DFT results

formula & space group & method & remark & result & measured \\
\hline
In4Te3 & Pnnm & hybrid DFT (HSE06) & - & calculated band gap 0.52 eV & band gap 0.48 eV \\
ordered Na$_{0.75}$Li$_{0.25}$GaSi$_2$O$_6$ & P2 & r2SCAN with independent particles and HSE06's gap, where absorption reaches 1 per μm & by direct transitions alone, 0.21 eV above the indirect gap & photon energy at which absorption reaches 1 per μm 6.62 eV & - \\